Calculated properties

SrPt2As in I-42d was studied in r2SCAN, where its volume equals 26.4 Å³/atom. Within r2SCAN, ZnN6 in C2 is found to have a shortest distance from Zn to its first shell of neighbours of 1.974 Å and a longest distance from Zn to its first shell of neighbours of 2.040 Å. Within HSE06+D3, C4H12F4O2Se2Sn2 in P-1 (-2.4% uniaxial strain along [100]) is found to have a lattice constant a of 5.719 Å, a lattice constant b of 7.663 Å, a lattice constant c of 7.963 Å, a density of 2.962 g/cm³, a mean distance to the nearest neighbour of 1.409 Å and a shortest distance from O to its first shell of neighbours of 1.711 Å. Within r2SCAN+rVV10, Hf3RhNi2Al3 in P-62m is found to have a computed band gap of 0.00 eV. BaLuTe2F in #123 was studied in HSE06, where its computed band gap equals 1.57 eV. Within r2SCAN, RuAg2Cu3 in #156 (remark: doubtful) is found to have a spin polarisation near the Fermi level of -9.25 %. Ga2SSeTe in #6 was studied in LDA (remark: doubtful), where its hole mass (harmonic mean over directions) equals 0.584 m_e. Within MEAM (force field), Pt7Ni5 in Pmm2 (-1% biaxial strain in the (010) plane) is found to have an energy relative to the unstrained cell of 2.290 meV/atom and a mean in-plane stress, positive in tension of -2.772 GPa. PtNi8CuSn2 in #156 was studied in r2SCAN+rVV10, where its volume equals 12.3 Å³/atom. ordered Cd0.5Hg0.5Se in #160 was studied in Stillinger-Weber (force field), where its elastic constant C44 equals 21.84 GPa, its Poisson's ratio (Hill average) equals 0.299, its longitudinal speed of sound in a polycrystal equals 3.486 km/s, its transverse speed of sound in a polycrystal equals 1.867 km/s and its elastic Debye temperature equals 204.6 K. Li2GaMnSe4 in #10 (ferromagnetic) was studied in LDA, where its magnetic moment equals 0.44 μB/atom. Cd2MgS3 in I4/mmm was studied in SevenNet-l3i5 (machine-learned potential), where its volume equals 20.0 Å³/atom. Ir6CdAl5 in #65 was studied in LDA (remark: doubtful: it includes the strain energy of another functional's geometry), where its formation energy equals -0.74 eV/atom. Within PBEsol+SOC, Co4Ga in #87 (alternating spin-up and spin-down (001) planes) is found to have a density of states within about 0.4 eV of the Fermi level of 1.725 states/eV per atom, a largest spin moment on one atom of 0.000 μB and an energy relative to the ferromagnetic start of 60.89 meV per Co atom. RbGeBiI6 in P312 was studied in MS0, where its electron effective mass equals 0.65 m_e. NiCo4Ge2 in R-3m (+1.5% biaxial strain in the (0001) plane, other dimensions held) was studied in r2SCAN (remark: doubtful), where its magnetic moment equals 0.28 μB/atom. ZrFe2In in #123 was studied in MS0 (remark: doubtful), where its formation energy equals -0.12 eV/atom. InS in #58 (-1.5% axial strain in the [100] direction) was studied in PBEsol (remark: doubtful: it relaxed to a cell whose proportions differ from the given one's by over 8%), where its computed smallest direct gap equals 1.406 eV. In experiments on unstrained InS (orthorhombic, Pnnm), the smallest direct gap is 2.58 eV (single crystal, 10 K, optical absorption). Within MACE-MPA-0 (machine-learned potential), Au6CuAl2 in #12 (+3.6% equibiaxial strain in (001), other strain components zero) is found to have an energy relative to the unstrained cell of 25.63 meV/atom and a mean in-plane stress, positive in tension of 6.037 GPa. W3S2Se2Te2 in #156 (ordered, space group P3m1, 8% unlike pairs) was studied in r2SCAN+D3(BJ), where its energy relative to the P3m1 order with 0% unlike pairs equals -10.87 meV/atom. Within r2SCAN+SOC, AuCu3-type PuAl3 (+4.5% equibiaxial strain in (001), other strain components zero) is found to have a magnetic moment of 0.00 μB/atom. MgTl2HfTe4 in P4/nbm was studied in PBEsol (remark: doubtful), where its hole mass (harmonic mean over directions) equals 0.546 m_e. LaCuOS in P4/nmm was studied in PBEsol, where its static dielectric constant equals 21.0. Within SevenNet-l3i5 (machine-learned potential), MnCo15 in Pm-3m is found to have an elastic constant C11 of 112.7 GPa, an elastic constant C12 of 122.8 GPa and an elastic constant C44 of 146.3 GPa. ordered CdS0.5Te0.5 in #122 was studied in GLLB-SC, where its hole mass (harmonic mean over directions) equals 0.295 m_e. ordered Zn0.5Hg0.5S0.25Se0.75 in #156 (+2.4% equibiaxial strain in (0001), other strain components zero) was studied in LDA (remark: doubtful: the gap is so narrow that the bands may be crossed or inverted), where its computed band gap equals 0.07 eV. Within PBEsol+DMFT, HfMoPtS6 in #156 is found to have a largest lasting moment of a d shell in the paramagnet of 0.302 μB, a largest instantaneous moment of a d shell of 1.874 μB and a mass enhancement of the quasiparticles of 1.290. Kr in #225 was studied in LDA, where its volume equals 37.8 Å³/atom. Within EV93, PtTi in #166 is found to have a density of states within about 0.4 eV of the Fermi level of 1.221 states/eV per atom. Within HSE06, VCr2GaO6 in #146 (remark: not the ground state) is found to have a largest spin moment on one atom of 2.923 μB. Within r2SCAN, V2SiAs2S2 in #187 is found to have a density of states within about 0.2 eV of the Fermi level of 0.571 states/eV per atom. C22F14 in #14 was studied in r2SCAN+rVV10, where its computed band gap equals 0.35 eV. As measured, C22F14 (P21/c) has a band gap of 2.5 eV (film, 10 nm).